Formula & Space group & System & Functional & Remark & V/N [A^3/atom] & lab value \\
\hline
ScSi$_{2}$NbO$_{8}$ & I$\bar{4}$m2 & - & MACE-MPA-0+D3(BJ) (machine-learned potential) & - & 10.7 & - \\
Ni$_{2}$Li$_{3}$SbO$_{6}$ & C2/m & - & AM05 & - & 9.5 & volume = 9.40 Å³/atom (298 K, diffraction) \\
Sn$_{2}$Al$_{2}$FeMn & P$\bar{4}$m2 & biaxially strained by -2.4% in the (001) plane & AM05 & - & 16.0 & - \\
CuMg$_{5}$O$_{6}$ & Cm & - & PBEsol & - & 11.0 & - \\
Hf$_{2}$SSe$_{3}$ & P$\bar{3}$m1 & ordering with P$\bar{3}$m1 symmetry, 12% of pairs unlike & PET-OMat-S+D3(BJ) (machine-learned potential) & - & 23.6 & - \\
FeLiS$_{2}$ & C2/m & - & PET-OMat-S (machine-learned potential) & - & 14.2 & - \\
W$_{4}$S$_{3}$Se$_{2}$Te$_{3}$ & Pm & biaxially strained by +3% in the (001) plane & r2SCAN+rVV10 & - & 23.8 & - \\
InScY$_{2}$N$_{4}$ & P2/m & - & AM05 & - & 13.1 & - \\
ZnSiN2 & P3m1 & +1% biaxial strain in the (11-20) plane & PBE & - & 10.9 & - \\
NbTiSr$_{2}$O$_{6}$ & P4/mmm & +2.4% strain applied along the [001] axis & PBEsol & - & 12.6 & - \\
CuLiH$_{2}$ & P4/mmm & - & MACE-MPA-0 (machine-learned potential) & - & 7.4 & - \\
SnTiBa$_{2}$O$_{6}$ & Pmm2 & pressurized to 9 GPa & PBE & - & 13.2 & - \\
H$_{2}$HgO$_{4}$Sn & Pmc2$_{1}$ & - & MACE-MPA-0 (machine-learned potential) & - & 11.5 & - \\
Bi$_{4}$FeNb$_{10}$Sb & I422 & - & PBE & - & 19.8 & - \\
BiNbLi$_{2}$O$_{6}$ & R3 & -1.6% strain applied along the [1$\bar{1}$00] axis & PBEsol & - & 11.7 & - \\
zinc-blende TiC & - & - & PBEsol & - & 12.9 & TiC (Fm-3m): volume = 10.13 Å³/atom (diffraction) \\
defect chalcopyrite In$_{2}$ZnTe$_{4}$ & - & - & PET-MAD-S 1.6 (machine-learned potential) & - & 34.2 & - \\
Ge$_{3}$Si & R3m & biaxially strained by -1% in the (10$\bar{1}$0) plane & Tersoff (force field) & - & 21.6 & - \\
In2AlP3 & I-4m2 & - & PET-OMAD-S (machine-learned potential) & - & 23.6 & - \\
VCl$_{2}$I$_{2}$ & Cmmm & - & rev-vdW-DF2 & - & 28.2 & - \\
Ni$_{2}$PCl & P$\bar{4}$m2 & biaxially strained by +1% in the (001) plane & PBE & - & 16.1 & - \\
ZnTiO3 & Pna21 & +1.5% biaxial strain in the (001) plane & PBE & - & 10.6 & - \\
Sn$_{2}$Ag$_{2}$C$_{3}$ & R3m & - & PBEsol & - & 15.5 & - \\
SrLaFeTiO6 & F-43m & -1.5% uniaxial strain along [111] & CHGNet 0.3.0 (machine-learned potential) & - & 12.3 & - \\
NbTaO$_{5}$ & P2/m & - & PBEsol & - & 17.3 & - \\
delta′-NbN & - & - & LAK & - & 11.0 & volume = 10.55 Å³/atom (diffraction) \\
NiSi2 & Fm-3m & +2% biaxial strain in the (111) plane & PBE & - & 13.8 & unstrained NiSi2 (Fm-3m): volume = 13.17 Å³/atom (diffraction) \\
Ni7Ru & Fm-3m & - & MACE-MPA-0 (machine-learned potential) & - & 11.4 & - \\
TiYO3 & P3m1 & - & SevenNet-0 (machine-learned potential) & doubtful: it relaxed to a cell whose proportions differ from the given one's by over 8% & 13.0 & TiYO3 (Pnma): volume = 11.55 Å³/atom (293 K, diffraction) \\
Rh$_{9}$Mo & P$\bar{6}$m2 & - & r2SCAN & - & 13.9 & - \\
fergusonite NbLaO$_{4}$ & - & biaxially strained by -1.5% in the (001) plane & CHGNet 0.3.0 (machine-learned potential) & - & 14.2 & unstrained NbLaO4 (C2/c): volume = 13.95 Å³/atom (diffraction) \\
FeMgO$_{2}$ & R$\bar{3}$m & +1% strain applied along the [1$\bar{1}$00] axis & PBE & - & 9.8 & - \\